## PtAl8 in I4/mmm
r2SCAN results
near-Fermi-level density of states (DOS, window half-width ≈ 0.4 eV): 0.371 states/eV per atom

## WRh3 in I4/mmm
r2SCAN+SOC results
remark: doubtful: it includes the strain energy of another functional's geometry
E_form: -0.2 eV per atom

## orthorhombic perovskite scandium aluminate, Fe-for-Al substitution (Fe_Al), 1 out of 8
PBEsol results
substitutional energy: 5.2 eV

## RbLiBr2 in Immm, (100) facet, 10.7 Å thick film
r2SCAN results
calculated band-gap energy: 4.7 eV

## LaScAl2 in P4/mmm, (110) facet, 10.0 Å thick film
LDA results
remark: doubtful: it includes the strain energy of another functional's geometry
specific surface energy: 1.2 J/m²

## Ba12Ni4SiO15 in C2
HSE06 results
calculated widest band gap in the vicinity of the Fermi level: 1.367 eV
calculated gap between the highest occupied and lowest unoccupied levels: 1.367 eV
largest local magnetic moment (spin contribution): 1.539 μB

## RhPd3Ge4 in Pm
r2SCAN+SOC results
near-Fermi-level density of states (DOS, window half-width ≈ 0.4 eV): 0.271 states/eV per atom

## PtSSe in C2/m, freestanding sheet, 4 layers thick
BEEF-vdW results
E_vac − E_VBM: 5.6 eV

## Zr2V3Pt in P6_3/mmc, neutral Pt on the Zr site (Pt_Zr), 36-atom host supercell
LDA results
near-Fermi-level density of states (DOS, window half-width ≈ 0.4 eV): 1.076 states/eV per atom

## Ta3NbB4 in Pm-3m
PBEsol results
cell volume per atom: 12 A^3/atom

## Ba3Au, (11-20) film, about 14 Å thick, with Pd for the outermost Au
PBEsol results
near-Fermi-level density of states (DOS, window half-width ≈ 0.2 eV): 1.214 states/eV per atom

## CaMg6La in P-6m2, neutral Mg on the La site (Mg_La), 48-atom host supercell
PBEsol results
near-Fermi-level density of states (DOS, window half-width ≈ 0.4 eV): 0.731 states/eV per atom

## In5Te2SeS2 in C2/m
BEEF-vdW results
near-Fermi-level density of states (DOS, window half-width ≈ 0.4 eV): 0.411 states/eV per atom

## Sr4Ni4Sb3AsN2 in P1
PBEsol results
E_form: -0.6 eV per atom

## LaYGaAl in F-43m, neutral Y-site vacancy (V_Y), 32-site supercell, all Δμ = 0 relative to the elemental phases
r2SCAN results
remark: doubtful
E_f: 2.4 eV

## Mg2IrSi2 in P4/mbm, (100) facet, 12.4 Å thick film
r2SCAN+SOC results
specific surface energy: 1.7 J/m²

## MgNiP2O7 in C2, N substituting for O (site 1 of 4), 1 in 21
HSE06 results
remark: doubtful: it includes the strain energy of another functional's geometry
substitutional energy: 4.7 eV

## hexagonal iron germanide in P6/mmm, (10-11) facet, 10.6 Å thick film
LDA results
near-Fermi-level density of states (DOS, window half-width ≈ 0.2 eV): 0.920 states/eV per atom
spin polarization near EF: -43.45 %
largest local magnetic moment (spin contribution): 1.472 μB

## beta-arsenic(III) telluride in R-3m, Na-for-As substitution (Na_As), 1 out of 14
HSE06+D3(BJ) results
calculated widest band gap in the vicinity of the Fermi level: 0.467 eV
calculated gap between the highest occupied and lowest unoccupied levels: 0.000 eV
measured: undoped As2Te3 (monoclinic, C2/m): band gap 1.0 eV (0 K)

## Ta2Ti in P6_3/mmc
LAK results
near-Fermi-level density of states (DOS, window half-width ≈ 0.4 eV): 1.058 states/eV per atom

## Ag2CdGeS4 in I-42m, (100) facet, 11.2 Å thick film
r2SCAN results
E_vac − E_VBM: 6.4 eV

## In3Al2P5 in C2/m
HSE12+SOC results
calculated band-gap energy: 0.0 eV
measured: In3Al2P5 (alloy, P63mc): band gap 2.23 eV (nanostructure, 300 K, photoluminescence)

## Ti4Fe5Al in P4/mmm, (110) facet, 8.2 Å thick film
r2SCAN results
remark: doubtful
near-Fermi-level density of states (DOS, window half-width ≈ 0.2 eV): 0.704 states/eV per atom
spin polarization near EF: -32.61 %
largest local magnetic moment (spin contribution): 2.454 μB

## Sr2YS3 in P-3m1, (10-10) facet, 10.5 Å thick film
r2SCAN results
mean distance to the closest neighbouring atom: 2.807 Å
film thickness measured between the outermost atomic centers: 9.552 Å
minimum atomic pair distance r_min: 2.606 Å

## Ni2ZrGe2 in I4/mmm, Al-for-Ge substitution (Al_Ge), 1 out of 10
PET-MAD-S 1.6 (machine-learned potential) results
substitutional energy: 0.0 eV

## Ni7GaAs2 in I4/mmm, (100) facet, 7.2 Å thick film
PBEsol results
remark: doubtful: the cells may differ in a second way, such as a distortion that only some of them made, so their differences needn't come from the stated change
work function φ: 4.7 eV

## Ga6N2P3As in P3m1, neutral As-site vacancy (V_As), 48-site supercell, all Δμ = 0 relative to the elemental phases
r2SCAN results
remark: doubtful
E_f: 2.5 eV

## Ti2InN in P6_3/mmc, (10-10) facet, 13.2 Å thick film
HISS results
near-Fermi-level density of states (DOS, window half-width ≈ 0.2 eV): 0.429 states/eV per atom

## V5Sn in Cmmm, (100) surface, 8.7 Å film
PET-OMAD-S (machine-learned potential) results
specific surface energy: 2.1 J/m²

## HfNbSn in I4/mmm
r2SCAN+SOC results
remark: doubtful: it includes the strain energy of another functional's geometry
E_form: -0.4 eV per atom

## 4H-Ag in P63/mmc, (11-20) surface, 8.6 Å film
SCAN+rVV10 results
work function φ: 4.3 eV
measured: Ag (Fm-3m): work function 4.6 eV (electrode layer, UPS)

## indium monotelluride in Fm-3m, Ir-for-In substitution (Ir_In), 1 out of 16
PET-OMat-S (machine-learned potential) results
substitutional energy: 0.8 eV